Simulation summary

* hexagonal Ti2NI [P-6m2]: PBE ΔEf -0.48 eV/atom
* TiFeO4 [C222]: PBEsol ΔEf -2.13 eV/atom
* tetragonal Cs2InPBr6 [P4/mmm]: r2SCAN ΔEf -1.23 eV/atom
* rhombohedral Sc2InGaSe6 [R3]: MACE-MPA-0 (machine-learned potential) ΔEf -1.01 eV/atom
* trigonal NiPt [P-3m1]: PBEsol ΔEf 0.06 eV/atom; vs observed: NiPt (P4/mmm): formation enthalpy = -19 kJ/mol (298 K, calorimetry)
* monoclinic Y3Sc2InN6 [Cm]: RPBE (remark: doubtful: it includes the strain energy of another functional's geometry) ΔEf -1.45 eV/atom
* AgAu7O4 [P2/m]: PBE (remark: doubtful: it includes the strain energy of another functional's geometry) ΔEf 0.14 eV/atom
* rhombohedral Ge2SSe [R-3m]: r2SCAN ΔEf -0.14 eV/atom
* Sb2S2Te [I41md]: MACE-MPA-0+D3(BJ) (machine-learned potential) (remark: doubtful: it relaxed to a cell whose proportions differ from the given one's by over 8%) ΔEf -0.10 eV/atom
* hexagonal W6ZnSiTe6 [P-6]: PBE ΔEf 0.19 eV/atom
* tetragonal Fe3Co2Ni [P4/mmm]: PET-OMat-S (machine-learned potential) ΔEf -0.01 eV/atom
* tetragonal PtCoCuAl [P4mm]: PBEsol (remark: doubtful: it includes the strain energy of another functional's geometry) ΔEf -0.23 eV/atom
* Heusler FeCo2Ge: r2SCAN ΔEf -0.23 eV/atom; vs observed: formation enthalpy = -46.39 kJ/mol (powder, 298 K, high-temperature direct synthesis calorimetry)
* monoclinic SnPtS4 [P2/m]: PBE+D3(BJ) ΔEf -0.52 eV/atom
* tetragonal CaGd2HgO5 [I4/mcm]: PBE+U ΔEf -2.71 eV/atom
* monoclinic BiPTa2O4Se4 [Cm]: PBEsol ΔEf -1.31 eV/atom
* orthorhombic ScB7N8 [Pmm2]: LDA ΔEf -1.00 eV/atom
* tetragonal Ba2BiTaO6 [P4/mmm]: RPBE (remark: doubtful: it includes the strain energy of another functional's geometry) ΔEf -2.21 eV/atom
* GeBi2Se2Te2, sheet: rev-vdW-DF2 ΔEf -0.19 eV/atom
* orthorhombic Zn2SnS2Se [Imm2]: PBE (remark: doubtful: it includes the strain energy of another functional's geometry) ΔEf -0.39 eV/atom
* BN, 2D sheet: PET-OMat-S (machine-learned potential) ΔEf -1.33 eV/atom
* orthorhombic AlB7N8 [Fmm2]: r²SCAN+D3(BJ) ΔEf -1.21 eV/atom
* Al3B3N4P2 [P3m1]: LDA (remark: doubtful: it includes the strain energy of another functional's geometry) ΔEf -0.24 eV/atom
* rhombohedral Ge3Si3N8 [R3]: MACE-MPA-0 (machine-learned potential) ΔEf -0.51 eV/atom
* BaSrNiAsO6 [F-43m]: PBE (remark: doubtful: it includes the strain energy of another functional's geometry) ΔEf -1.71 eV/atom
* tetragonal NbPtAl2 [I-4m2]: MACE-MPA-0 (machine-learned potential) ΔEf -0.59 eV/atom
* Hf3NbO8 [P-4m2]: r2SCAN (remark: doubtful: it includes the strain energy of another functional's geometry) ΔEf -3.44 eV/atom
* Hf2TiVO8 [P2]: PBEsol ΔEf -3.17 eV/atom
* KBa6Sc [P-6m2]: PET-MAD-S 1.6 (machine-learned potential) ΔEf 0.27 eV/atom
* monoclinic Ga2O3: PBE (remark: doubtful: it includes the strain energy of another functional's geometry) ΔEf -1.76 eV/atom; vs observed: formation enthalpy = -1089.1 kJ/mol (monoclinic, 298 K)
* orthorhombic NiW [Pmm2]: PBE (remark: doubtful: it includes the strain energy of another functional's geometry) ΔEf 0.11 eV/atom
* monoclinic LaY5Al2O12 [Cm]: r2SCAN ΔEf -3.78 eV/atom